Simulation summary

Q: What does HSE06 give for a (110) slab of francium selenide Fr2Se (film thickness ~15 Å)?
A: The calculated smallest valence-to-conduction band gap at the same k-point is 1.998 eV.

Task: estimate the PBEsol+D3 result for Ga2GeS (I-42d).
Answer: calculated smallest valence-to-conduction band gap at the same k-point 0.793 eV

Q: What does HSE12+SOC give for CaMgSbI (R-3m)?
A: The calculated smallest valence-to-conduction band gap at the same k-point is 2.785 eV and the hole effective mass (harmonic mean over directions) is 0.369 m_0.

Task: estimate the HISS result for the (11-20) surface of magnesium zinc oxide MgZn2O3 (P-3m1) (9.0 Å thick film).
Answer: calculated smallest valence-to-conduction band gap at the same k-point 3.136 eV
In experiments on MgZn2O3 (alloy, P63mc), the band gap is 3.99 eV (film, optical transmission).